[DFT-HSE06] Li2CuBi (space group Cmcm, #63): volume = 20 Å³ per atom
[DFT-r2SCAN] YO2 (space group C2/m, #12): volume = 13 Å³ per atom [experiment: YO2 (P21/c): volume 17.16 Å³/atom (diffraction)]
[SevenNet-l3i5 (machine-learned potential)] ScNi6P4 (space group P-6m2): volume = 12 Å³ per atom
[HSEsol] Y5Si2O12 (space group C2/m, #12): volume = 12 Å³ per atom